First-principles data

Q: What does r2SCAN give for Ir₃RhSi₄ in Pm?
A: The bulk modulus is 222 GPa.

Task: estimate the r2SCAN result for NbCr2 in P63/mmc.
Answer: bulk modulus 219 GPa
Experimentally, NbCr2 (Fd-3m) has a bulk modulus of 229.4 GPa (experiment quoted from Chu et al. 1995).